DFT results

crystal  symmetry  case  theory  remark  result  measured
Ge2Si2C  Imm2  under 12 GPa pressure  DFT-r2SCAN  -  lattice parameter a 3.493 Å; b-axis lattice constant 3.521 Å; c-axis length 25.21 Å; density 4.572 g/cm³; avg. NN distance r_NN 2.103 Å; minimum distance from Ge to its nearest neighbors 2.029 Å  -
CS2  Cmce  -  HSE06+D3  -  lattice parameter a 6.640 Å; b-axis lattice constant 5.570 Å; density 1.427 g/cm³; avg. NN distance r_NN 1.542 Å; minimum distance from C to its nearest neighbors 1.542 Å; distance from carbon to the furthest atom in its first coordination sphere 1.542 Å  a = 6.344, b = 5.524, c = 8.997 Å (single crystal, 143 K, single-crystal X-ray diffraction, on the paper's own axes), density = 1.554 g/cm³
WRu4NiAl2  R-3m  -  DFT-r2SCAN  -  lattice parameter a 4.251 Å; c-axis length 20.62 Å; density 10.82 g/cm³; avg. NN distance r_NN 2.552 Å; minimum distance from Ru to its nearest neighbors 2.527 Å; distance from ruthenium to the furthest atom in its first coordination sphere 2.992 Å  -
TiReS4  -  2D sheet  DFT-r2SCAN  doubtful  lattice parameter a 3.199 Å  -
Cd2ZnSSe2  Cmc21  -  DFT-HSE06  -  lattice parameter a 12.60 Å; b-axis lattice constant 7.225 Å; c-axis length 6.766 Å; density 5.178 g/cm³; avg. NN distance r_NN 2.462 Å; minimum distance from Se to its nearest neighbors 2.474 Å  -
ZnSb2O6 (zinc antimonate)  C2/m  under 10 GPa pressure  DFT-HSE06  -  lattice parameter a 9.714 Å; b-axis lattice constant 3.752 Å; c-axis length 6.305 Å; density 6.559 g/cm³; avg. NN distance r_NN 1.903 Å; minimum distance from Zn to its nearest neighbors 1.940 Å  ZnSb2O6 (ordonezite, P42/mnm) at ambient pressure: density = 6.64 g/cm³
Hg5SSeTe3  R3m  biaxial ε_∥ = -1.6%, (0001) plane  DFT-r2SCAN  -  lattice parameter a 4.440 Å; c-axis length 55.98 Å; density 7.802 g/cm³; avg. NN distance r_NN 2.699 Å; minimum distance from Te to its nearest neighbors 2.795 Å; distance from tellurium to the furthest atom in its first coordination sphere 2.836 Å  -
Hf3Cr2In3  Immm  ISPIN = 1  DFT-PBEsol  -  lattice parameter a 4.443 Å; b-axis lattice constant 4.365 Å; c-axis length 15.11 Å; density 11.15 g/cm³; avg. NN distance r_NN 2.763 Å  -
Zr2BAs  Cmcm  -  DFT-r2SCAN  -  lattice parameter a 3.710 Å; b-axis lattice constant 20.78 Å; c-axis length 3.512 Å; density 6.578 g/cm³; avg. NN distance r_NN 2.505 Å  -
Ru2B3  P63/mmc  under 15 GPa pressure  DFT-r2SCAN  -  lattice parameter a 2.860 Å; c-axis length 12.65 Å; density 8.691 g/cm³; avg. NN distance r_NN 2.024 Å; minimum distance from Ru to its nearest neighbors 2.157 Å; distance from ruthenium to the furthest atom in its first coordination sphere 2.160 Å  Ru2B3 (W2B5 type, P63/mmc) at ambient pressure: a = 2.904, c = 12.812 Å (arc-melted, X-ray powder diffraction); Ru2B3 (hexagonal, P63/mmc) at ambient pressure: density = 8.32 g/cm³ (theoretical density)
zinc blende cadmium sulfide  -  -  DFT-HSE06  -  lattice parameter a 5.886 Å; density 4.707 g/cm³; avg. NN distance r_NN 2.549 Å; minimum distance from S to its nearest neighbors 2.549 Å; distance from sulfur to the furthest atom in its first coordination sphere 2.549 Å  a = 5.82 Å (zincblende, 300 K), density = 4.82 g/cm³ (cubic)
L12 Ni3In  -  ISPIN = 1  DFT-r2SCAN  -  lattice parameter a 3.698 Å; density 9.550 g/cm³; avg. NN distance r_NN 2.615 Å  Ni3In (Pm-3m): a = 3.75 Å (powder)
carbon dioxide-III  -  -  HSE06+D3  -  lattice parameter a 5.579 Å; b-axis lattice constant 4.975 Å; density 1.605 g/cm³; avg. NN distance r_NN 1.162 Å; minimum distance from C to its nearest neighbors 1.162 Å; distance from carbon to the furthest atom in its first coordination sphere 1.162 Å  CO2 (solid, Pa-3): density = 1522 kg/m³, or 1.522 g/cm³ (213 K)
Rh3Pb2S2  R-3m  biaxial ε_∥ = -0.8%, (0001) plane  DFT-r2SCAN  -  lattice parameter a 5.703 Å; c-axis length 14.05 Å; density 9.907 g/cm³; avg. NN distance r_NN 2.471 Å; minimum distance from Rh to its nearest neighbors 2.317 Å; distance from rhodium to the furthest atom in its first coordination sphere 2.317 Å  unstrained Rh3Pb2S2 (rhodplumsite, R-3m): a = 5.73 Å; unstrained Rh3Pb2S2 (rhombohedral, R-3m): density = 10.01 g/cm³ (directly measured)
Nb3Au2  I4/mmm  under uniaxial strain of -1.5% in the [001] direction  DFT-r2SCAN  -  lattice parameter a 3.417 Å; c-axis length 15.06 Å; density 12.71 g/cm³; avg. NN distance r_NN 2.842 Å; minimum distance from Au to its nearest neighbors 2.840 Å; distance from gold to the furthest atom in its first coordination sphere 3.417 Å  unstrained Nb3Au2 (I4/mmm): a = 3.38, c = 15.18 Å (diffraction)
ordered Sr0.5Ca0.5O  R-3m  biaxial ε_∥ = +2%, (0001) plane  DFT-HSE06  -  lattice parameter a 3.596 Å; c-axis length 17.12 Å; density 4.149 g/cm³; avg. NN distance r_NN 2.498 Å; minimum distance from Sr to its nearest neighbors 2.563 Å; distance from strontium to the furthest atom in its first coordination sphere 2.563 Å  -